Na5SbF4 (P-3m1) / r2SCAN+rVV10 / volume per atom: 15 Å³ per atom
MgMoO4 (C2/c) / r2SCAN+rVV10 / volume per atom: 11 Å³ per atom [experimental value: MgMoO4 (C2/m): volume 13.23 Å³/atom (293 K, diffraction)]
NaPb2SbTe4 (C2/m) / r²SCAN / volume per atom: 33 Å³ per atom
RbGaH4 (I41/amd) / r²SCAN / volume per atom: 16 Å³ per atom
Ta2BS2 (P-3m1) / r²SCAN / volume per atom: 17 Å³ per atom
LaLuAl2O6 (P21/m) / r²SCAN / volume per atom: 10 Å³ per atom
Sr3Ag2Ge2Te (P63/mmc) / r²SCAN / volume per atom: 28 Å³ per atom
PtGaAl (F-43m) / r²SCAN / volume per atom: 17 Å³ per atom